Within DFT (r2SCAN), L12 TiPt3 is found to have a cell volume per atom of 15.1 A^3/atom. In experiments on TiPt3 (Pm-3m), the volume is 14.80 Å³/atom (diffraction).

Within r²SCAN+D3(BJ), Ta3NbSe8 (space group R-3m) is found to have a cell volume per atom of 22.5 A^3/atom.